| compound | space group | theory | remark | result | lab value |
|---|---|---|---|---|---|
| Zr2Ti4Ga3C3 | C2/c | DFT-r2SCAN | - | plasma frequency 3.13 eV; rms Fermi velocity 3.74 ×10⁵ m/s; resistivity times mean free path 19.5 ×10⁻¹⁶ Ω m²; lowest plasma frequency 1.46 eV; highest plasma frequency 3.71 eV; resistivity times mean free path along best axis 14.2 ×10⁻¹⁶ Ω m² | - |
| Ti8Sn4ON3 | P-3m1 | DFT-r2SCAN | metallic, and in good metals electrons carry most of the heat | bulk over shear modulus 2.11; longitudinal sound speed 5.80 km/s; transverse sound speed 3.13 km/s; mean sound speed 3.49 km/s; Debye temperature 426 K; minimum lattice thermal conductivity 1.1 W/(m K) | - |
| NpOF4 | I4/m | r²SCAN+rVV10 | - | net moment 0.0 μB per atom | - |
| CaIrF5 | C2/c | DFT-r2SCAN | - | energy of formation -2.7 eV per atom | - |
| Fe2Zn | I41/amd | DFT-r2SCAN | - | width of hyperbolic range 0.00 eV; mean interband ε2 from 800 to 2500 nm 44 | - |
| CsK3Tl2Cl6 | C2/m | r²SCAN+rVV10 | - | energy of formation -1.9 eV per atom | - |
| KGaSi | P-6m2 | DFT-r2SCAN | - | electron density of states mass 1.4 m_e; effective density of conduction states at 300 K 4.3e+19 per cm³; distance to the next conduction band 1.53 eV; hole mass 0.37 m_e; hole density of states mass 1.3 m_e; effective density of valence states at 300 K 3.8e+19 per cm³ | - |
| C6H18Cl2N2O2Zn | P21 | r²SCAN+rVV10 | - | hole mass (at 15° from c) 10 m_e; hole mass (along b) 13 m_e; hole mass (at 15° from the normal to the bc plane) 23 m_e | - |
| CaMg2Ga10 | Fmmm | DFT-r2SCAN | - | width of hyperbolic range 0.00 eV; mean interband ε2 from 800 to 2500 nm 74 | - |
| MgRh4Ge6 | I-42m | DFT-r2SCAN | - | permittivity at 633 nm (ε1) 13; permittivity at 633 nm (ε2) 16 | - |
| MnPd3 | P63/mmc | DFT-r2SCAN | - | elastic constant (C11) 230 GPa; elastic constant (C12) 135 GPa; elastic constant (C13) 118 GPa; elastic constant (C33) 250 GPa; elastic constant (C44) 36.5 GPa | - |
| AgCd2GaS4 | I-42m | DFT-r2SCAN | - | gap slope with pressure 39.1 meV/GPa; computed gap slope with log volume -2.49 eV; computed least direct gap slope with log volume -2.49 eV; hydrostatic bulk modulus 63.7 GPa | - |
| CuNb2Se4 | P3m1 | r²SCAN+rVV10 | - | interband ε2 (3 eV) 10; interband ε2 (5 eV) 12 | - |
| Ba3CaY3Te8 | R-3m | r²SCAN+rVV10 | - | permittivity at 633 nm (ε1) 6.8; permittivity at 633 nm (ε2) 0.53 | - |
| TaNb2WSe8 | Imm2 | r²SCAN+rVV10 | - | net moment 0.0 μB per atom | - |
| Sr2NbMoO6 | Fm-3m | r²SCAN+U | - | field gradient Vzz (Sr) -0.02 ×10²¹ V/m²; field gradient's asymmetry (Sr) 0.00; quadrupole coupling size (Sr) 0.150 MHz; highest NQR line (Sr) 0.025 MHz; field gradient Vzz (Nb) -0.23 ×10²¹ V/m²; field gradient's asymmetry (Nb) 0.00 | - |
| Ra2HOAt | C2/m | DFT-HSE06 | - | computed least direct gap 3.77 eV; computed band gap with spin-orbit coupling 3.31 eV; computed least direct gap with spin-orbit coupling 3.31 eV | - |
| FeRuRh2Ir4 | P4/mmm | DFT-r2SCAN | - | states at the Fermi level per eV per atom of its element (Fe 3d) 0.59; states at the Fermi level per eV per atom of its element (Ru 4d) 1.36; states at the Fermi level per eV per atom of its element (Rh 4d) 1.00; states at the Fermi level per eV per atom of its element (Ir 5d) 0.87 | - |
| Ra3Am2MoO9 | P-3m1 | DFT-r2SCAN | - | nearest neighbours (Mo–O) 1.96 Å; nearest neighbours (Am–O) 2.21 Å; nearest neighbours (Ra–O) 3.07 Å | - |
| Ag3CrTi3S8 | R-3m | DFT-HSE06 | - | computed band gap 0.6 eV | - |
| AcTiO2N | P21 | DFT-r2SCAN | - | mean Bader charge (Ac) 2.22 e; mean Bader charge (Ti) 2.18 e; mean Bader charge (O) -1.38 e; mean Bader charge (N) -1.63 e | - |
| InSnSb | R3m | r²SCAN+rVV10 | - | permittivity at 633 nm (ε1) -20; permittivity at 633 nm (ε2) 30 | - |
| CuPtO4 | P21/c | r²SCAN+U | - | resistivity times mean free path along worst axis 52.8 ×10⁻¹⁶ Ω m²; spin polarisation of current -69 % | - |
| Ti4CuAg | P4/mmm | DFT-r2SCAN | - | shear modulus 53.5 GPa; Young's modulus 141 GPa; Poisson ratio 0.32; density 6.22 g/cm³; hydrostatic bulk modulus 127 GPa; universal anisotropy index 1.6 | - |
| Ba2Cu(AsO4)2 | P-1 | DFT-r2SCAN | - | energy above hull 33 meV/atom; cohesive energy 4.82 eV/atom; density 5.14 g/cm³ | - |
| CsSrTaS4 | P21/m | r²SCAN+rVV10 shifted to the HSE06 gap | - | refractive index at 589 nm (nearly perpendicular to the ab plane) 2.18; refractive index at 589 nm (along b) 2.21; refractive index at 589 nm (at 3° from a) 2.24 | - |
| La2PdCu3 | Fmmm | DFT-r2SCAN | - | absorption of a small sphere in water (400 to 700 nm) 22 μm²/μm³; absorption of a small sphere in water (700 to 1350 nm) 4.9 μm²/μm³ | - |
| HfAgAuZn | F-43m | DFT-r2SCAN | - | unscreened plasma energy of free electrons 4.54 eV; lowest plasmon 12.80 eV; plasmonic quality −ε1/ε2 at 633 nm 0.35; sunlight absorbed by an opaque piece 44 %; daylight through a 10 nm film 38 %; mean interband ε2 from 800 to 2500 nm 32 | - |
| TbNi2B2 | C2/c | DFT-r2SCAN | - | unscreened plasma energy of free electrons 3.46 eV; least unscreened plasma energy over polarisations 2.67 eV; lowest plasmon 16.78 eV; plasmonic quality −ε1/ε2 at 633 nm 0.00; sunlight absorbed by an opaque piece 44 %; daylight through a 10 nm film 29 % | - |
| Zr4NbZn3 | P4/mmm | DFT-r2SCAN | - | energy of formation -0.2 eV per atom | - |
| MoP2 | C2/m | DFT-HSE06 | - | computed band gap 0.0 eV | MoP2 (orthorhombic Cmc21): band gap = 0 eV (metallic, no gap) |
| Rb2CrSnBr6 | I4/mmm | r²SCAN+U+rVV10 | - | states at the Fermi level 0.14 per eV per atom | - |